{"compound": "InGeTe3", "space_group": "P-31m", "system": "(0001) surface", "method": "DFT-r2SCAN", "surface energy [J/m²]": 0.0}
{"compound": "Ti8Ca8Te7SO48", "space_group": "P312", "method": "r2SCANh", "volume [Å³ per atom]": 13}
{"compound": "Sc2S", "space_group": "R-3m", "method": "DFT-r2SCAN", "volume [Å³ per atom]": 21}
{"compound": "Zn2GeO4", "space_group": "Pnma", "system": "(210) face", "method": "DFT-r2SCAN", "surface energy [J/m²]": 0.8}
{"compound": "AlAgSiTe4", "space_group": "I-4", "method": "r2SCAN+rVV10", "bulk modulus [GPa]": 35}
{"compound": "Cd2SiS4", "space_group": "I-4", "method": "DFT-r2SCAN", "volume [Å³ per atom]": 23}
{"compound": "Zr2Nb2C3", "space_group": "C2/m", "system": "(31-1) surface", "method": "DFT-r2SCAN", "surface energy [J/m²]": 2.0}
{"compound": "MoV3O6", "space_group": "R3", "system": "(01-12) face", "method": "r2SCAN+U", "surface energy [J/m²]": 1.4}
{"compound": "RuInSr2O6", "space_group": "P21/c", "system": "(100) face", "method": "DFT-r2SCAN", "surface energy [J/m²]": 1.5}
{"compound": "full-Heusler BiAuSr2", "method": "DFT-HSE06", "calculated least direct gap [eV]": 0.65, "calculated band gap with spin-orbit coupling [eV]": 0.39}
{"compound": "AgN2O6", "space_group": "C2/c", "method": "r2SCAN+D4", "largest atomic moment [μB]": 0.35, "magnetisation [T]": 0.00, "lead of parallel spins over the best other order [meV per magnetic atom]": -41}
{"compound": "HgGa2Se2", "space_group": "R-3m", "method": "r2SCAN, over all directions", "mean electron mass [electron masses]": 0.15}
{"compound": "Cu2SrGeSe4", "space_group": "Ama2", "method": "DFT-r2SCAN", "remark": "no self-trapped carrier was found", "hole self-trapping energy [eV]": 0.00}
{"compound": "wurtzite InP", "method": "r2SCAN+rVV10", "bulk modulus [GPa]": 70, "experiment": "InP (F-43m): bulk modulus 71 GPa (from measured elastic constants)"}
{"compound": "L12 HfAl3", "space_group": "Pm-3m", "system": "interstitial S", "method": "DFT-r2SCAN", "volume that one added S atom takes up [Å³]": 22.3, "change of the cell's net moment with one S atom added [μB]": 0.00}
{"compound": "CdHg2Te2S", "space_group": "Cmc21", "method": "r2SCAN+rVV10", "volume [Å³ per atom]": 31}
{"compound": "AlK3Te3", "space_group": "P21/c", "method": "r2SCAN+rVV10", "energy of formation [eV per atom]": -1.1}
{"compound": "PtCa35N12Te18", "space_group": "P1", "method": "r2SCAN+rVV10", "volume [Å³ per atom]": 24}
{"compound": "TaWNi6", "space_group": "Pmm2", "method": "DFT-r2SCAN", "net moment [μB per atom]": 0.0}
{"compound": "Sc3SiC", "space_group": "P4/mbm", "method": "DFT-r2SCAN", "volume [Å³ per atom]": 17}
{"compound": "AlScGe", "space_group": "Cmcm", "method": "DFT-r2SCAN", "density [g/cm³]": 4.48, "energy above competing phases [meV/atom]": -23, "cohesive energy [eV/atom]": 4.47, "states at Fermi level [per eV per atom]": 0.31}
{"compound": "Ni12Mn3As", "space_group": "Im-3m", "method": "DFT-r2SCAN", "bulk modulus [GPa]": 187}
{"compound": "YNiRh2B", "space_group": "P4/mmm", "system": "(221) surface, no spin", "method": "DFT-r2SCAN", "surface energy [J/m²]": 2.3}
{"compound": "Heusler AlZrPd2", "system": "(111) face", "method": "DFT-r2SCAN", "work function [eV]": 4.6}